crystal; symmetry; system; measured; method; atomic volume [Å^3/atom]
Hf3ZrC2N2; P4mm; -; -; SCAN; 12.0
monoclinic PtAg₅; P2/m; -; -; PBEsol; 16.3
orthorhombic ordered Cs₀.₂₅K₀.₇₅Cl; Cmmm; biaxially strained by +3% in the (010) plane; -; PET-OMAD-S (machine-learned potential); 34.8
tetragonal ZrAu₄; I4/m; -; -; HISS+SOC; 17.7
triclinic TaVSe₅; P-1; -; -; PET-MAD-S 1.6 (machine-learned potential); 22.1
SnGe2C; R3m; at 2 GPa; -; HSE06; 18.9
monoclinic Mg₂AlGaAs₂O₂; Pc; -; -; r²SCAN; 16.7
hexagonal RbSrCO₃F; P-6m2; -; volume 16.65 Å³/atom (293 K, diffraction); SevenNet-l3i5 (machine-learned potential); 17.3